Computed values

formula; space group; case; method; remark; vacuum work function [eV]; lab value
ordered Sb2Se1.5Te1.5; -; Bi atom occupying a Te lattice site (site 2 of 3) in a sheet, 16.7% Bi doping; r²SCAN+D3(BJ); doubtful; 4.9; -
orthorhombic indium monoselenide; #58; (010) face, d_slab = 22.2 Å; HSEsol; doubtful: the k-mesh, or the interpolation on it, may be too coarse; 4.8; InSe (R3m): work function 4.5 eV ((001) face, XPS secondary-electron cutoff)